Relaxed structures from a DFT study of interstitial Pt in Si2CN4 (Aea2)

They can include metastable forms and reference structures, such as a clean host or a free molecule. Learned potentials proposed many of the starting structures, and made any amorphous part.

A periodic cell (C12N48PtSi24), relaxed in HSE06 with forces of up to 0.20 eV/Å left:
85
Lattice="10.9346 0 0 5.4673 -6.963 -7.2743 5.4673 6.963 -7.2743" pbc="T T T"
C 10.925 -0.007 -14.319
C 16.375 0.038 -14.32
N 13.856 -1.178 -11.861
N 19.357 -1.178 -11.859
C 19.149 0.002 -11.895
N 18.947 1.184 -11.884
C 13.679 0.004 -11.845
N 13.506 1.189 -11.772
N 10.962 -1.213 -9.752
Si 7.688 -4.111 -9.688
Si 13.138 -4.123 -9.682
Si 10.414 -2.828 -9.728
Si 15.878 -2.808 -9.69
Si 11.503 2.848 -9.704
Si 16.928 2.828 -9.695
Si 8.722 4.162 -9.695
Si 14.21 4.175 -9.698
N 16.252 -1.178 -9.453
C 10.964 -0.039 -9.499
C 16.415 0.009 -9.464
N 11.243 1.165 -9.358
N 16.578 1.197 -9.429
N 10.252 3.785 -8.953
N 11.621 -3.762 -8.934
N 17.101 -3.773 -8.938
N 14.363 -3.162 -8.935
N 8.896 -3.107 -8.943
N 7.494 3.214 -8.931
N 12.986 3.227 -8.937
N 15.712 3.791 -8.945
Pt 9.67 1.099 -8.027
Si 5.997 -4.159 -7.268
Si 11.446 -4.11 -7.261
Si 14.2 -2.8 -7.26
Si 7.669 2.813 -7.258
Si 13.142 2.843 -7.265
Si 15.879 4.146 -7.268
Si 10.4 4.172 -7.268
Si 8.69 -2.79 -7.25
C 8.291 -0.051 -7.066
N 10.766 5.809 -7.053
N 5.572 -5.777 -7.04
N 11.048 -5.735 -6.993
N 13.847 -1.164 -7.007
C 13.675 0.023 -7.038
N 13.505 1.21 -7.021
N 5.341 5.764 -7.001
N 8.079 -1.249 -6.885
N 8.008 1.171 -6.848
N 7.53 -3.865 -6.529
N 12.968 -3.759 -6.516
N 15.716 -3.181 -6.517
N 10.235 -3.117 -6.525
N 6.151 3.169 -6.518
N 11.634 3.228 -6.509
N 8.882 3.812 -6.516
N 14.362 3.8 -6.522
Si 7.682 -4.161 -4.843
Si 13.126 -4.144 -4.845
Si 4.931 -2.828 -4.842
Si 10.398 -2.789 -4.842
Si 6.006 2.788 -4.85
Si 11.467 2.836 -4.839
Si 14.203 4.144 -4.847
Si 8.727 4.151 -4.836
N 10.769 -1.168 -4.552
C 5.494 -0.031 -4.601
C 10.944 0.018 -4.601
N 5.7 1.148 -4.603
N 11.126 1.202 -4.589
N 5.285 -1.21 -4.538
N 6.156 -3.802 -4.103
N 11.614 -3.771 -4.097
N 3.42 -3.194 -4.088
N 8.884 -3.166 -4.097
N 7.503 3.196 -4.084
N 12.971 3.21 -4.087
N 4.755 3.702 -4.101
N 10.238 3.782 -4.087
N 2.91 -1.161 -2.179
N 8.4 -1.155 -2.174
C 2.767 0.031 -2.197
C 8.211 0.028 -2.185
N 2.629 1.224 -2.167
N 8.022 1.21 -2.142

A periodic cell (C12N48PtSi24, charge -3, atomic moments summing to 0.7 μB), relaxed in r2SCAN with forces of up to 0.32 eV/Å left:
85
Lattice="10.9346 0 0 5.4673 -6.963 -7.2743 5.4673 6.963 -7.2743" pbc="T T T"
C 16.437 -0.015 -14.361
C 11.064 -0.029 -13.953
Pt 11.404 -0.348 -11.957
N 19.378 -1.205 -11.875
N 14.104 -1.065 -11.877
C 13.357 0.004 -11.898
C 19.147 -0.02 -11.903
N 13.78 1.236 -11.87
N 18.896 1.158 -11.872
C 11.072 -0.053 -9.903
Si 7.674 -4.135 -9.699
Si 13.139 -4.127 -9.725
Si 10.423 -2.758 -9.697
Si 15.881 -2.833 -9.706
Si 11.47 2.687 -9.721
Si 16.926 2.819 -9.696
Si 8.759 4.122 -9.711
Si 14.184 4.137 -9.712
C 16.425 -0.011 -9.472
N 16.259 -1.203 -9.422
N 16.624 1.177 -9.432
N 10.742 -1.181 -9.309
N 11.121 1.121 -9.324
N 11.627 -3.804 -8.962
N 17.11 -3.766 -8.953
N 14.363 -3.186 -8.951
N 7.514 3.193 -8.957
N 12.978 3.169 -8.955
N 10.262 3.746 -8.975
N 15.694 3.751 -8.961
N 8.899 -3.193 -8.949
Si 6.007 -4.235 -7.271
Si 11.466 -4.148 -7.293
Si 8.728 -2.818 -7.281
Si 14.219 -2.842 -7.276
Si 7.675 2.848 -7.272
Si 13.138 2.8 -7.293
Si 10.411 4.125 -7.308
Si 15.87 4.229 -7.29
N 16.107 5.844 -7.262
N 5.601 -5.811 -7.207
N 10.852 5.75 -7.114
N 11.117 -5.781 -7.028
N 8.352 -1.181 -6.998
N 13.824 -1.216 -7.007
C 8.209 0.015 -7.049
C 13.664 -0.021 -7.041
N 8.041 1.211 -7.022
N 13.526 1.175 -6.99
N 7.517 -3.77 -6.531
N 12.983 -3.799 -6.529
N 10.252 -3.189 -6.53
N 15.727 -3.19 -6.536
N 6.155 3.202 -6.541
N 11.625 3.172 -6.531
N 8.899 3.812 -6.536
N 14.358 3.751 -6.532
Si 7.7 -4.211 -4.858
Si 13.128 -4.162 -4.854
Si 4.962 -2.854 -4.862
Si 10.389 -2.83 -4.855
Si 6.022 2.842 -4.867
Si 11.456 2.827 -4.856
Si 14.218 4.105 -4.865
Si 8.732 4.28 -4.852
C 5.509 -0.012 -4.653
N 5.275 -1.196 -4.611
N 10.829 -1.206 -4.619
C 10.968 -0.01 -4.642
N 5.739 1.173 -4.64
N 11.117 1.186 -4.605
N 6.171 -3.795 -4.112
N 11.62 -3.785 -4.101
N 3.428 -3.212 -4.115
N 8.872 -3.119 -4.121
N 7.521 3.23 -4.115
N 12.969 3.191 -4.106
N 4.757 3.701 -4.088
N 10.237 3.76 -4.1
N 2.94 -1.2 -2.203
N 8.295 -1.197 -2.196
C 2.76 -0.007 -2.24
C 8.185 0.002 -2.228
N 2.602 1.187 -2.247
N 8.047 1.201 -2.223

A periodic cell (C12N48PtSi24, charge -4), relaxed in r2SCAN with forces of up to 0.27 eV/Å left:
85
Lattice="10.9346 0 0 5.4673 -6.963 -7.2743 5.4673 6.963 -7.2743" pbc="T T T"
C 16.366 -0.069 -14.37
C 10.899 0.086 -14.311
N 14.002 -1.137 -11.864
C 13.717 0.027 -11.929
N 13.422 1.191 -11.907
N 19.381 -1.142 -11.798
C 19.202 0.052 -11.831
N 19.06 1.249 -11.772
Si 13.102 -4.252 -9.756
Si 14.056 4.296 -9.763
Si 7.636 -4.183 -9.696
Si 10.424 -2.84 -9.686
Si 15.829 -2.811 -9.698
Si 11.418 2.886 -9.68
Si 16.879 2.906 -9.674
Si 8.673 4.271 -9.704
N 10.783 -1.172 -9.474
N 16.091 -1.13 -9.489
C 10.904 0.032 -9.455
C 16.273 0.065 -9.491
N 11.023 1.234 -9.379
N 16.44 1.263 -9.44
N 8.88 -3.158 -8.961
N 7.493 3.18 -8.951
N 15.644 3.914 -8.964
N 11.639 -3.77 -8.903
N 17.1 -3.646 -8.915
N 14.355 -3.275 -8.932
N 12.961 3.187 -8.939
N 10.222 3.897 -8.928
Si 5.974 -4.038 -7.254
Si 8.759 -2.825 -7.276
Si 14.207 -2.815 -7.271
Si 13.137 2.84 -7.274
Si 7.664 2.865 -7.273
Si 15.854 4.209 -7.274
Si 11.498 -4.262 -7.233
Si 10.468 4.245 -7.235
N 13.773 -1.173 -7.145
C 13.701 0.028 -7.092
N 5.558 -5.676 -7.014
N 8.429 -1.164 -7.036
C 8.232 0.028 -7.036
N 8.053 1.222 -7
N 13.618 1.23 -7.015
N 5.296 5.847 -6.972
N 11.397 -5.855 -6.716
N 11.166 5.687 -6.703
N 11.596 3.078 -6.551
N 7.5 -3.729 -6.506
N 13.003 -3.739 -6.485
N 10.264 -3.212 -6.527
N 15.736 -3.038 -6.482
N 6.135 3.207 -6.527
N 8.894 3.84 -6.536
N 14.337 3.846 -6.518
Si 10.403 -2.845 -4.854
Si 11.474 2.811 -4.862
Si 8.757 4.177 -4.857
Si 7.642 -4.13 -4.835
Si 13.189 -4.087 -4.818
Si 5.011 -2.615 -4.761
Si 6.016 2.754 -4.818
Si 14.202 4.174 -4.83
N 10.693 -1.192 -4.633
C 10.9 -0.006 -4.632
N 11.082 1.184 -4.616
N 5.783 1.17 -4.494
N 5.542 -1.125 -4.38
N 6.125 -3.828 -4.099
N 11.651 -3.746 -4.076
N 8.923 -3.263 -4.101
N 3.468 -3.121 -4.091
N 12.96 3.238 -4.1
N 7.499 3.333 -4.106
N 4.772 3.765 -4.091
N 10.253 3.761 -4.095
C 6.127 -0.005 -4.021
C 7.379 -0.046 -2.925
N 7.841 -1.231 -2.618
N 2.438 -1.215 -2.42
N 7.866 1.079 -2.44
N 2.184 1.143 -2.318
C 2.751 -0.023 -2.053
Pt 4.075 0.712 -0.892

A periodic cell (C12N48PtSi24, charge -1, atomic moments summing to 0.7 μB), relaxed in r2SCAN:
85
Lattice="10.9346 0 0 5.4673 -6.963 -7.2743 5.4673 6.963 -7.2743" pbc="T T T"
C 10.918 0.023 -14.327
C 16.381 0.023 -14.313
N 13.876 -1.179 -11.883
N 19.276 -1.202 -11.862
C 13.715 0.017 -11.877
C 19.189 -0.002 -11.901
N 19.116 1.202 -11.888
N 13.557 1.214 -11.812
Si 7.675 -4.162 -9.698
Si 13.133 -4.144 -9.694
Si 10.401 -2.831 -9.696
Si 15.877 -2.843 -9.706
Si 11.484 2.814 -9.697
Si 16.942 2.782 -9.695
Si 8.749 4.147 -9.688
Si 14.219 4.151 -9.696
N 16.176 -1.199 -9.499
C 10.931 -0.006 -9.464
N 10.74 -1.195 -9.437
C 16.398 -0.018 -9.441
N 11.129 1.183 -9.445
N 16.596 1.167 -9.335
N 7.517 3.192 -8.962
N 11.633 -3.767 -8.934
N 17.106 -3.77 -8.934
N 8.925 -3.257 -8.945
N 14.369 -3.211 -8.94
N 12.997 3.176 -8.947
N 10.266 3.769 -8.94
N 15.724 3.765 -8.95
N 8.004 -1.226 -7.419
Si 6.018 -4.124 -7.259
Si 11.431 -4.1 -7.252
Si 8.7 -2.761 -7.3
Si 14.2 -2.832 -7.27
Si 7.658 2.809 -7.284
Si 13.142 2.813 -7.267
Si 10.422 4.141 -7.262
Si 15.869 4.157 -7.281
N 5.639 -5.751 -6.994
N 11.007 -5.734 -7.004
N 13.819 -1.203 -7.043
C 8.239 -0.063 -6.988
C 13.668 -0.008 -7.05
N 7.83 1.164 -7.05
N 13.527 1.189 -7.008
N 10.822 5.78 -7.017
N 16.191 5.798 -7.047
N 7.537 -3.791 -6.513
N 12.973 -3.789 -6.517
N 15.718 -3.17 -6.513
N 10.246 -3.062 -6.516
N 6.164 3.239 -6.514
N 11.629 3.153 -6.507
N 8.887 3.799 -6.541
N 14.358 3.786 -6.524
Pt 9.49 0.632 -5.672
Si 6.003 2.841 -4.855
Si 8.749 4.138 -4.856
Si 13.15 -4.162 -4.843
Si 7.708 -4.121 -4.841
Si 4.946 -2.808 -4.838
Si 10.481 -2.777 -4.808
Si 11.474 2.724 -4.825
Si 14.195 4.137 -4.846
N 5.324 -1.181 -4.575
C 10.922 -0.114 -4.612
C 5.476 0.015 -4.623
N 5.618 1.212 -4.606
N 11.3 1.109 -4.354
N 11.202 -1.318 -4.299
N 11.605 -3.933 -4.118
N 6.176 -3.776 -4.096
N 3.422 -3.161 -4.094
N 8.915 -3.124 -4.103
N 7.509 3.207 -4.09
N 12.99 3.177 -4.093
N 10.251 3.739 -4.102
N 4.783 3.798 -4.102
C 2.754 -0.012 -2.157
C 8.193 -0.005 -2.183
N 7.989 1.182 -2.171
N 2.994 -1.191 -2.087
N 8.381 -1.194 -2.112
N 2.534 1.17 -2.147

A periodic cell (C12N48PtSi24, charge -3, atomic moments summing to 0.7 μB), relaxed in r2SCAN with forces of up to 0.12 eV/Å left:
85
Lattice="10.9346 0 0 5.4673 -6.963 -7.2743 5.4673 6.963 -7.2743" pbc="T T T"
C 11.232 0.012 -14.335
C 16.381 -0.022 -14.328
C 13.54 -0.056 -12.34
C 19.114 -0.01 -11.887
N 19.293 -1.2 -11.84
N 13.49 1.114 -11.76
N 18.9 1.176 -11.844
N 13.869 -1.178 -11.736
Si 7.664 -4.233 -9.697
Si 13.141 -4.151 -9.717
Si 10.389 -2.848 -9.7
Si 15.874 -2.81 -9.707
Si 11.47 2.795 -9.719
Si 16.927 2.857 -9.697
Si 14.191 4.12 -9.734
Si 8.74 4.23 -9.717
C 10.947 -0.027 -9.467
C 16.378 0.027 -9.477
N 16.539 1.223 -9.453
N 10.786 -1.222 -9.432
N 16.237 -1.17 -9.427
N 11.086 1.169 -9.418
N 11.623 -3.807 -8.954
N 17.087 -3.761 -8.96
N 8.88 -3.192 -8.961
N 14.352 -3.187 -8.956
N 7.515 3.205 -8.969
N 12.981 3.165 -8.952
N 10.25 3.747 -8.959
N 15.705 3.825 -8.961
Si 5.968 -4.206 -7.288
Si 11.476 -4.165 -7.279
Si 8.71 -2.852 -7.287
Si 14.212 -2.831 -7.28
Si 7.644 2.841 -7.292
Si 13.149 2.825 -7.277
Si 10.384 4.1 -7.291
Si 15.864 4.291 -7.276
C 8.162 -0.011 -7.077
C 13.633 -0.011 -7.06
N 7.901 1.167 -7.067
Pt 7.715 6.578 -7.096
N 11.171 -5.808 -7.017
N 5.349 -5.721 -7.02
N 8.423 -1.19 -7.036
N 13.764 -1.209 -7.042
N 13.487 1.184 -7.019
N 10.679 5.757 -7.032
N 15.935 5.916 -7.031
N 15.733 -3.113 -6.55
N 7.494 -3.785 -6.535
N 12.986 -3.793 -6.526
N 10.243 -3.213 -6.54
N 6.147 3.246 -6.541
N 11.636 3.191 -6.531
N 8.919 3.679 -6.504
N 14.362 3.765 -6.522
Si 7.671 -4.279 -4.873
Si 4.96 -2.828 -4.866
Si 10.38 -2.842 -4.862
Si 5.995 2.835 -4.879
Si 11.46 2.83 -4.851
Si 14.19 4.131 -4.854
Si 13.149 -4.144 -4.846
Si 8.711 4.203 -4.845
C 5.477 0 -4.656
C 10.905 -0.006 -4.661
N 5.608 1.2 -4.664
N 11.065 1.188 -4.672
N 5.375 -1.2 -4.614
N 10.717 -1.198 -4.62
N 6.162 -3.8 -4.108
N 11.63 -3.761 -4.106
N 3.451 -3.213 -4.114
N 8.879 -3.226 -4.124
N 7.509 3.153 -4.113
N 12.959 3.199 -4.105
N 4.774 3.776 -4.102
N 10.237 3.774 -4.1
N 3.052 -1.11 -2.407
N 2.597 1.151 -2.351
N 8.276 -1.216 -2.272
C 8.169 -0.017 -2.236
N 8.032 1.18 -2.173
C 2.605 -0.029 -1.819
